## Sn2PtS3Se3 in P3m1, +1.6% biaxial strain in the (0001) plane, other dimensions held
SCAN0 results
theoretical band gap: 1.75 eV

## RePt3S8 in C2/m
GFN1-xTB (tight binding) results
theoretical band gap: 0.00 eV

## Rb2SrCaAsP in Pm
hybrid DFT (HSE06) results
theoretical band gap: 1.82 eV

## NaClF in I4/mmm, (110) plane strained biaxially by -1.6%
SCAN0 results
remark: doubtful: the cell may not be fully relaxed
theoretical band gap: 4.69 eV

## SO2 in Aea2, -0.8% [100] uniaxial strain
HSE06+D3 results
theoretical band gap: 4.55 eV

## alpha-SeO2, at 3 GPa
HSE06+D3(BJ) results
theoretical band gap: 5.11 eV

## Y3MoSe6 in R-3
DFT-PBEsol results
theoretical band gap: 0.00 eV

## Li3AsO4 in P-43n, +3% biaxial strain in the (001) plane, other dimensions held
hybrid DFT (HSE06) results
theoretical band gap: 5.82 eV

## LiNaBi2Te4 in Cmmm
DFT (r2SCAN) results
theoretical band gap: 0.00 eV

## VPt3 in Pmmn
DFT (LDA) results
theoretical band gap: 0.00 eV

## A15 Nb3Au, (111) plane strained biaxially by +3%
hybrid DFT (HSE06) results
theoretical band gap: 0.00 eV
experiment: unstrained Nb3Au (Pm-3n): band gap = 0 eV (a metal, no gap)

## GaNbF8 in Cmmm
DFT (LDA) results
theoretical band gap: 3.60 eV

## C12H12N2Se2 in P-1
HSE06+D3 results
theoretical band gap: 3.04 eV

## Mg4Nb2S9 in P63/m
GW (G₀W₀@r2SCAN) results
theoretical band gap: 2.74 eV

## AgGe2As3 in Imm2
r2SCAN+SOC results
theoretical band gap: 0.00 eV

## LaInS2 in R-3m, -3% biaxial strain in the (0001) plane
hybrid DFT (HSE06) results
theoretical band gap: 2.08 eV

## GaB3N2P2, 2D form, uniaxial strain of +2% in the sheet plane, transverse to the shortest primitive vector, no Poisson relaxation
WC results
theoretical band gap: 1.72 eV

## RhPt5Ru4 in P4/mmm, on the lattice of RhPt5Cu4
hybrid DFT (HSE06) results
theoretical band gap: 0.00 eV

## NaBaHgBi in F-43m
B3LYP results
theoretical band gap: 1.51 eV

## Ni5Cu7 in P3m1, (0001) plane strained biaxially by -2.4%
DFT (r2SCAN) results
theoretical band gap: 0.00 eV

## LaAu2Li2 in I4/mmm, -1.6% biaxial strain in the (001) plane
DFT (r2SCAN) results
theoretical band gap: 0.00 eV

## C6H7FO3 in P1, at 1 GPa
HSE06+D3 results
theoretical band gap: 6.80 eV

## C20H10N4S2 in P-1
r2SCAN+rVV10 results
theoretical band gap: 0.74 eV

## ordered Mg0.75Zn0.25Se0.25S0.5Te0.25 in Pmm2, Pmm2-ordered, unlike-pair fraction 57%
DFT-PBEsol results
theoretical band gap: 1.26 eV

## Mg2SnSe4 in Fd-3m
hybrid DFT (HSE06) results
theoretical band gap: 0.48 eV

## Sr4As2O in I4mm
evGW0@r2SCAN results
theoretical band gap: 2.19 eV

## Hf2TiSnTe6S2 in P2/m
hybrid DFT (HSE06) results
theoretical band gap: 0.00 eV

## AuAl in P21/m, +1% uniaxial strain along [001]
hybrid DFT (HSE06) results
theoretical band gap: 0.00 eV
experiment: unstrained AuAl (monoclinic B31, P21/m): band gap = 0 eV (metallic, no gap)

## Y2Ga2Sn2N in I4/mmm, on the lattice of Y2Ga2Ge2N
DFT (r2SCAN) results
theoretical band gap: 0.00 eV

## TiTa2W5 in Pm
HSE03 results
theoretical band gap: 0.00 eV

## cinnabar CdTe in P3121, +4.5% shear strain between [11-20] and [1-100]
hybrid DFT (HSE06) results
theoretical band gap: 1.01 eV
experiment: unstrained CdTe (phase not stated): band gap = 1.5 eV (rounded value)

## Ir8Li3CuGe4 in I4/mmm
hybrid DFT (HSE06) results
theoretical band gap: 0.00 eV